## rock-salt PbS
r²SCAN results
G_VRH: 33.51 GPa
E_VRH: 84.90 GPa
second-order elastic constant C11: 146.1 GPa
second-order elastic constant C12: 17.92 GPa
second-order elastic constant C44: 21.03 GPa
Poisson's ratio (Voigt–Reuss–Hill average): 0.267
expt.: shear modulus 33 GPa (cubic, 293 K, polycrystal average from single-crystal data), Young's modulus 71.5 GPa (galena), C11 126.1 GPa (rock salt, 300 K), C12 29.8 GPa (cubic), C44 23 GPa (300 K), Poisson's ratio 0.28 (galena, isotropic mean value for mineral)

## Ca₃Au (010) surface in Pnma, 9.7 Å film
r²SCAN results
remark: doubtful: it includes the strain energy of another functional's geometry
E_surf: 0.52 J m⁻²

## ordered SnAs₀.₇₅P₀.₂₅ in Pm3̄m
GGA-PBE results
a: 5.756 Å

## α-GeSe, 2D sheet, 2 layers
GGA-PBEsol results
electron affinity χ: 3.62 eV
expt.: GeSe (Pnma): electron affinity 4.27 eV (ionisation energy less the band gap)

## BSb, (110) film, about 8 Å thick, with P for the outermost Sb
GGA-PBE results
E_vac − E_VBM: 4.90 eV

## HfTiSi2 in Pmn21, (010) surface, 13.3 Å film
GGA-PBEsol results
nearest-neighbor distance averaged over all atoms: 2.489 Å
film thickness (nucleus to nucleus): 11.68 Å
minimum interatomic distance: 2.389 Å

## HfZrO4 in I41/a
HSE06@PBE results
computed electronic band gap: 6.25 eV

## ordered Si₀.₅Ge₀.₅ in P1, neutral v_Ge center (site 2 of 4), 32-atom cell
GGA-PBE results
average outward displacement of the defect's nearest neighbors: -0.284 Å
maximum host-atom displacement: 0.550 Å

## ScGa₂AlO₆ in Cm
LDA results
computed maximum gap around the Fermi energy: 3.270 eV
computed E_LUMO − E_HOMO: 3.270 eV

## TiRh (112̄0) surface in R3̄m, 5.9 Å film
GGA-PBEsol results
nearest-neighbor distance averaged over all atoms: 2.527 Å
film thickness (nucleus to nucleus): 4.426 Å
minimum interatomic distance: 2.486 Å

## ordered Zr₀.₅Ti₀.₅Si₂ (010) surface in Amm2, 3.6 Å film
GGA-PBEsol results
nearest-neighbor distance averaged over all atoms: 2.437 Å
film thickness (nucleus to nucleus): 2.744 Å
minimum interatomic distance: 2.359 Å

## ordered Cd₀.₅Zn₀.₅Se₀.₂₅Te₀.₇₅ in Pmm2
GGA-PBE results
cell volume per atom: 31.1 A^3/atom

## FePdSi₂ (001) surface in P2₁, 14.0 Å film
PET-OMat-S (machine-learned potential) results
E_surf: 1.51 J m⁻²

## ordered GaTe₀.₅Se₀.₅ in P3m1
PBE+D3(BJ) results
cell volume per atom: 27.1 A^3/atom

## Cd₂HgS₃ in Cmc2₁
Stillinger-Weber (force field) results
cell volume per atom: 24.9 A^3/atom

## TiMoC2 in R-3m, (10-10) surface, 5.3 Å film
SevenNet-0 (machine-learned potential) results
E_surf: 3.09 J m⁻²

## NbCr₃C₄ in C2/m
GGA-PBE results
a: 9.754 Å
lattice constant b: 3.018 Å
c: 5.210 Å
mass density: 6.539 g cm⁻³
nearest-neighbor distance averaged over all atoms: 2.004 Å
β angle of the conventional unit cell: 100.5 °

## K₂BaSi₄ in Ima2, neutral v_Ba center (16-fold site), 28-atom cell, from the pure elements
r²SCAN results
defect formation enthalpy ΔHf: 3.25 eV

## fcc Cu, Ag_Cu center, 1 in 27
r²SCAN results
average DOS within approximately ±0.4 eV of the Fermi level: 0.271 states/eV per atom

## SrLa (112̄0) surface in P6̄m2, 3.9 Å film
GGA-PBE results
WF: 2.62 eV

## Ta₃Sn in Pm3̄n, In_Sn center, 12.5% In
LDA results
remark: doubtful
average DOS within approximately ±0.4 eV of the Fermi level: 0.964 states/eV per atom

## Ge7C in P-43m
PET-OMat-S (machine-learned potential) results
speed of sound (longitudinal, polycrystalline): 4.930 km/s
transverse sound velocity vt of the polycrystalline aggregate: 2.869 km/s
Debye temperature from elastic constants: 346.2 K

## anatase-type ZrO₂ (110) surface, 8.5 Å film
revPBE results
remark: doubtful: it includes the strain energy of another functional's geometry
E_surf: 1.38 J m⁻²
expt.: ZrO2 (monoclinic, P21/c): mean surface energy 1.9 J/m² (surface enthalpy, derived from calorimetric data)

## zinc-blende ZnS (110) surface in F4̄3m, 5.7 Å film
Stillinger-Weber (force field) results
E_surf: 1.19 J m⁻²